Computed values

Compound, Symmetry, System, observed, Method, Remark, Volume [Å³ per atom]
LaYSc2O6, P-3m1, -, -, DFT-PBEsol, -, 14
Sr2ZrTiO6, Fm-3m, -, -, TPSS, -, 13
theta-alumina, -, (001)-plane biaxial strain: +0.5%, unstrained Al2O3 (C2/m): volume 9.37 Å³/atom (diffraction), DFT-PBE, -, 10
ordered W0.5Mo0.5S2, P2/m, -, -, GFN1-xTB (tight binding), -, 17
Hg3SeTe2, P3m1, -, -, DFT (LDA), -, 32
NaBiTi2O6, C2/m, +2% biaxial strain in the (100) plane, -, CHGNet 0.3.0 (machine-learned potential), -, 16
L12 Ni3Pd, -, -, -, DFT-r2SCAN, -, 12
Ti2TaNbB8, Pmmm, (100)-plane biaxial strain: +3%, -, PET-OMat-S (machine-learned potential), -, 9
Bi3SbTe6, R3m, -0.5% biaxial strain in the (001) plane, -, PET-OMat-S+D3(BJ) (machine-learned potential), -, 33
ordered GaAs0.25Sb0.75, Cm, 0.5 GPa, -, DFT-r2SCAN, -, 27
AgInBi, Imm2, -2% uniaxial strain parallel to [010], -, PBE+D3(BJ), -, 24
BaSrZr2O6, I-42m, -, -, MACE-MPA-0 (machine-learned potential), -, 15
rock-salt CdS, Fm-3m, -, CdS (F-43m): volume 24.81 Å³/atom (diffraction), DFT-PBEsol, -, 20
Ti3VO6, Pm, -1% uniaxial strain along [010], -, PET-OMat-S (machine-learned potential), doubtful: it relaxed to a cell whose proportions differ from the given one's by over 8%, 11
baddeleyite titanium dioxide, -, (001)-plane biaxial strain: +1.6%, unstrained TiO2 (P21/c): volume 8.68 Å³/atom (diffraction), PET-OMat-S (machine-learned potential), doubtful: it relaxed to a cell whose proportions differ from the given one's by over 8%, 11
RbKNb2O6, Amm2, -, -, DFT-PBE, -, 14
GeSi3O8, P3, -0.5% biaxial strain in the (0001) plane, -, rigid-ion Morse (force field), -, 17
Ta5C2N3, R-3m, -, -, DFT-PBE, -, 11
W2Re2S3Se5, P3m1, -, -, vdW-DF-cx, -, 19
Ba2RuNbO6, P4/mmm, +1% uniaxial strain parallel to [110], -, DFT-PBEsol, -, 13
Y3AlO6, Cm, -, -, DFT-PBEsol, -, 14
layered LiNiO2, R-3m, -, -, DFT-PBE, -, 9
RbHgSe, Cmcm, -, -, MACE-MPA-0 (machine-learned potential), -, 37
willemite-II silicon nitride, -, 6 GPa, "Si3N4 (P63/m) at ambient pressure: volume 10.39 Å³/atom (150 K, diffraction)", DFT-PBEsol, -, 9